ordered Mg0.5Cd0.5S (space group P-4m2), (100) face, 18.3 Å thin film / PBEsol / E_vac − E_CBM: 4.12 eV
Ni-Cu compound Ni2Cu (space group C2/c), (010) face, 8.6 Å thin film / r2SCAN (remark: doubtful) / E_surf: 1.98 J/m2
tetragonal CuCr2O4 (space group I41/amd) / r2SCAN / spin polarization near EF: 99.77 % / largest atomic spin magnetic moment: 2.467 μ_B; vs experiment: ordered moment 2.61 μB (for Cr, the total of its ferrimagnetic and antiferromagnetic components, at 2 K, by neutron diffraction, on a powder)
Nb-Co compound NbCo2 (space group Fd-3m) / MS-B86bl / mean density of states in a window of roughly ±0.4 eV centred on EF: 1.403 states/eV per atom